compound & symmetry & case & method & remark & volume [A^3/atom] & lab value \\
\hline
Pd2Ni2GeSi3 & Pm & - & DFT-LDA & - & 13.3 & - \\
ordered CdS0.5Se0.25Te0.25 & P3m1 & - & SevenNet-0+D3(BJ) (machine-learned potential) & - & 28.3 & - \\
HfSn3O8 & P-4m2 & - & revPBE & - & 12.2 & - \\
CdZnSiO4 & Imma & - & MACE-MPA-0 (machine-learned potential) & - & 11.5 & - \\
Sc5AlN6 & C2/m & +1% biaxial strain in the (001) plane & PET-OMat-S (machine-learned potential) & - & 11.3 & - \\
In2CuSn & P3m1 & - & DFT (PBE) & - & 23.8 & - \\
Li3PSeS3 & Aem2 & - & MACE-MPA-0+D3(BJ) (machine-learned potential) & - & 19.2 & - \\
TaPI & P-6m2 & - & PBE+D3(BJ) & - & 21.9 & - \\
GeAs2S2Te2 & I-4m2 & - & DFT (PBEsol) & - & 22.7 & - \\
NiO & F-43m & - & DFT (r2SCAN) & doubtful & 10.9 & NiO (Fm-3m): volume 9.12 Å³/atom (diffraction) \\
Si & C2/m & +0.8% biaxial strain in the (001) plane & DFT (PBE) & - & 21.5 & unstrained Si (Fd-3m): volume 20.02 Å³/atom (diffraction) \\
TiSi3O8 & P3 & at 1.5 GPa & rigid-ion Morse (force field) & - & 17.6 & - \\